First-principles data

HSE12s predicts that indium gallium aluminum antimonide (InGa4AlSb6) [Pm] has a computed maximum gap around the Fermi energy of 0.788 eV and a computed ε(lowest unoccupied) − ε(highest occupied) of 0.788 eV.
r²SCAN predicts that the point defect Se_S^{0} (site 1 of 2) in Ge7S2Se2Te3 [Cm] (56 atoms per supercell) has a computed maximum gap around the Fermi energy of 0.446 eV and a computed ε(lowest unoccupied) − ε(highest occupied) of 0.446 eV.
PBEsol gives N substituting for O (3-fold site) in MgMoO4 [Cmcm] (1 in 24) (remark: doubtful) a computed maximum gap around the Fermi energy of 2.817 eV. Experiment gives MgMoO4 (C2/m) an optical gap of 4.97 eV (the energy at which the edge's Urbach tails converge, from 100 to 500 K, by optical absorption, on a single crystal).
HSE06 predicts that Ga3PAs2 [P3m1] has a computed maximum gap around the Fermi energy of 1.789 eV and a computed ε(lowest unoccupied) − ε(highest occupied) of 1.789 eV.
revTPSS gives the point defect Ni_C (2-fold site) in α-dimagnesium tricarbide (substitution level 1/24) a computed maximum gap around the Fermi energy of 0.992 eV and a computed ε(lowest unoccupied) − ε(highest occupied) of 0.322 eV.
OFR2 predicts that Cd substituting for Hg in HgCrF6 [R-3] (1 in 4) (remark: doubtful) has a computed maximum gap around the Fermi energy of 1.284 eV.
r²SCANh predicts that the point defect V_Sr^{0} (5-fold site) in Sr-Sn compound Sr5Sn3 [Fmmm] (32 atoms per supercell) (remark: doubtful) has a computed maximum gap around the Fermi energy of 0.277 eV, a computed ε(lowest unoccupied) − ε(highest occupied) of 0.277 eV and a total spin magnetic moment of the cell of 2 μ_B.
HISS predicts that the point defect N_O (site 1 of 3) in ferrous selenate [Pmn2_1] (N doping level: 3.12%) (remark: not the ground state; doubtful) has a computed maximum gap around the Fermi energy of 3.275 eV.